Calculated properties

WVTiC3 in P-6
functional: AM05
magnetic moment per atom: 0.0 μB per atom

L10 NiPt in P4/mmm
functional: PBEsol
magnetic moment per atom: 0.5 μB per atom
experiment: Ni0.5Pt0.5 (alloy, Fm-3m): saturation moment per atom = 0.22 μB (average moment per atom)

tetragonal Sr₂EuCaMg₂ in I4/mmm
functional: PBEsol
remark: not the ground state
magnetic moment per atom: 1.2 μB per atom

rhombohedral CoPdNi₂ in R3m, under biaxial strain of +2.4% in the (0001) plane, other dimensions fixed
functional: HISS
remark: doubtful: the cell isn't fully relaxed
magnetic moment per atom: 1.0 μB per atom

Heusler NbCo₂Al, strained +4.5% in shear between [001] and [110]
functional: WC
magnetic moment per atom: 0.5 μB per atom
experiment: unstrained NbCo2Al (Fm-3m): saturation moment per atom = 0.3375 μB

rhombohedral NiAu in R-3m
functional: HSE06
magnetic moment per atom: 0.6 μB per atom

monoclinic GdSbO₄ in P2/c
functional: PBEsol+SOC
magnetic moment per atom: 1.2 μB per atom

orthorhombic NiO in Cmcm
functional: LDA
magnetic moment per atom: 0.0 μB per atom

Er3InO in Pm-3m
functional: HISS
magnetic moment per atom: 1.9 μB per atom

hexagonal ordered Mg₀.₅Zn₁.₅Ni in P6/mmm, cell parameters taken from MgPd₂Zn₃
functional: PBEsol
magnetic moment per atom: 0.0 μB per atom

monoclinic TiMn₇Ge₄ in C2/m
functional: LDA
magnetic moment per atom: 0.8 μB per atom

Rh2CoAl3 in P4/mmm
functional: HSE06
magnetic moment per atom: 0.2 μB per atom

monoclinic Nb₄Co₃Ir₅ in P2/m
functional: HSE12s
magnetic moment per atom: 0.4 μB per atom

hexagonal Hf₂TiMnAl₃ in P6mm, +2% uniaxial deformation along [11-20]
functional: SCAN+rVV10
remark: doubtful
magnetic moment per atom: 0.3 μB per atom

rhombohedral Gd₃Sc₃TeO₁₂ in R3
functional: HSE06
magnetic moment per atom: 1.1 μB per atom

rhombohedral VFe₃O₆ in R3
functional: PBEsol
remark: not the ground state
magnetic moment per atom: 1.3 μB per atom